## fluorite-type AuIn<sub>2</sub>, -1% biaxial strain in the (001) plane
PBEsol+D3(BJ) results
atomic volume: 22.1 A^3/atom
experiment: unstrained AuIn2 (Fm-3m): volume = 22.91 Å³/atom (diffraction)

## BeZnS2 (P3m1)
LDA results
atomic volume: 16.2 A^3/atom